Calculated properties

When hafnium trisulfide (HfS3) in P21/m, No. 11 is calculated with DD-r2SCANH with spin-orbit coupling, the DD-r2SCANH minimum direct gap minus fundamental gap is 0.05 eV. We ran Boltzmann equation in the hybrid HSE06 on beta-NaFeO2-type magnesium tin nitride and found that its off-diagonal fraction κOD/κL at 300 K from phonon Boltzmann transport at the HSE06 level is 0.20 %, its κph anisotropy ratio (max/min, 300 K, HSE06-BTE) is 1.09, its smallest principal value of the lattice thermal conductivity tensor at 300 K (HSE06) is 44.9 W/mK, its HSE06 mean relative line width of the phonon modes at 300 K from the Peierls-Boltzmann equation is 0.36 % and its mean phonon thermal conductivity at 300 K from Boltzmann transport with the HSE06 hybrid functional is 46.68 W/mK. Measurements on YVO4 (I41/amd) find a band gap of 3.7 eV (host lattice of activated phosphor) and a density of 4.22 g/cm³ (298 K). When zircon-type yttrium orthovanadate is calculated with hybrid DFT (HSE06), the computed direct gap Eg^dir is 4.59 eV, the crystallographic density Dx is 4.26 g/cc and the energy relative to competing phases is -201 meV/atom. We ran DFT (r2SCAN) on In10MgO16 in R3m, No. 160 and found that its ΔEf is -1.83 eV atom⁻¹. We ran r2SCAN+rVV10 on an In5ZnHo(113) slab in P4/mmm, No. 123 and found that its specific surface energy is 0.75 J m⁻². When the (111) surface of CaHo2Zn3 in P4/mmm is calculated with DFT (r2SCAN), the E_vac − EF is 3.25 eV. We ran r2SCAN+rVV10 on Si4SeS3 in P-1 and found that its mean atomic volume is 20.1 Å3/atom. When ZrVC2 in R-3m is calculated with isotropic Eliashberg theory in r2SCAN, the superconducting critical temperature Tc (isotropic Migdal–Eliashberg, r2SCAN, with any spin–orbit coupling correction) is 11.7 K. We ran DFT (r2SCAN) on Ag2GeTe2Se in Cmc21 and found that its modulus of rigidity (G) is 13 GPa and its E-modulus is 36 GPa. When AlGa3N4 in Pmn21, No. 31 (temperature: 300, mass of: Al, mass: 69.7) is calculated with Boltzmann equation in r2SCAN, with Al's mass set to 69.7, the average lattice thermal conductivity at 300 K (BTE, r2SCAN) with the atomic mass of one element changed is 200.29 W/mK, the r2SCAN Boltzmann-transport lattice thermal conductivity κl along the best-conducting direction at 300 K after mass substitution on one element is 203.28 W/mK, the κ_lat along the lowest-conductivity axis (T = 300 K, BTE, r²SCAN, mass of one atomic species changed) is 197.02 W/mK, the ratio of maximum to minimum directional lattice thermal conductivity at 300 K from the Boltzmann transport equation with r2SCAN and an altered atomic mass for one element is 1.03, the κ_lat (avg., isotopically pure, 300 K, r2SCAN-BTE, mass of one element modified) is 250.63 W/mK and the average phonon linewidth-to-frequency ratio at 300 K from the r2SCAN Boltzmann transport equation with the mass of one element modified is 0.20 %. We ran DFT (r2SCAN) on Y3SbSe2 in Immm and found that its crystallographic density Dx is 5.83 g/cc, its energy relative to competing phases is 8 meV/atom, its E_coh is 5.13 eV atom⁻¹ and its Fermi-level density of states is 0.42 per eV per atom. We ran DFT (r2SCAN) on SbN3Cl4 in P21/c, No. 14 and found that its r2SCAN high-frequency relative permittivity is 3.13. When InPrBa2Te5 in Cmc21, No. 36 is calculated with r2SCAN+rVV10 (remark: 4f moments left out), the net magnetization is 0.00 μB/atom. We ran DFT (r2SCAN) on YbIn3 in Pm-3m and found that its crystallographic density Dx is 8.80 g/cc, its energy relative to competing phases is -51 meV/atom and its E_coh is 2.79 eV atom⁻¹. When GeSbTe3 in R3m, No. 160 is calculated with rev-vdW-DF2, the computed band gap is 0.00 eV. We ran hybrid DFT (HSE06) on Cu2ZnSiTe2Se2 in C2 and found that its computed direct gap Eg^dir is 1.36 eV. In experiments on AgTlSe (Pnma), the formation enthalpy is -74.3 kJ/mol (298 K, EMF). When AgTlSe in Pnma, No. 62 is calculated with r2SCAN+rVV10, the ΔEf is -0.30 eV atom⁻¹. When erbium orthovanadate (ErVO4) in I41/amd, No. 141 is calculated with hybrid DFT (HSE06), the static dielectric constant κ is 11.5. We ran DFT (r2SCAN) on ferrocolumbite (iron(II) niobate) (remark: the magnetic order is undecided) and found that its net magnetization is 0.44 μB/atom. When V3Ca2O8 in C2/m, No. 12 (temperature: 300) is calculated with Boltzmann equation in PET-OMat, on a structure that the potential relaxed and DFT didn't (remark: without scattering by spins), the lattice contribution to the thermal conductivity along b at 300 K (Boltzmann transport, ML interatomic potential) is 5.54 W/mK and the c-axis lattice thermal conductivity at 300 K from the Boltzmann transport equation with a machine-learned potential is 6.77 W/mK. We ran AMSET without the carriers' screening of phonons (r2SCAN's bands fitted to HSE06's, with spin-orbit coupling) on ZnIn2GeN4 in I-42m and found that its relative contribution of polar optical phonons to hole scattering in the pure crystal at 600 K is 93 %, its best-to-worst-axis S²σ ratio at 600 K from AMSET, at the hole concentration that maximises the best-axis S²σ is 1.4, its maximum p-type power factor along the best axis at 600 K from AMSET is 23.8 μW/(cm K²), its AMSET electrical conductivity at 600 K for a hole concentration of 10¹⁹ cm⁻³ is 16 S/cm and its hole mobility at p = 10¹⁹ cm⁻³ and 600 K (AMSET) is 10 cm²/Vs. When InTeBr in P21/c is calculated with hybrid DFT (HSE06), the computed direct gap Eg^dir is 2.52 eV. When Sb2Te2S in R-3m, No. 166 is calculated with r2SCAN+D4, the mean atomic volume is 30.2 Å3/atom. We ran Boltzmann transport in two models of scattering (r2SCAN's bands fitted to HSE06's, with spin-orbit coupling) on alpha-arsenic tritelluride (temperature: 600, bands: hse06, doping: 19) and found that its dual-sign Seebeck coefficient at 600 K is 0.0 uV/K.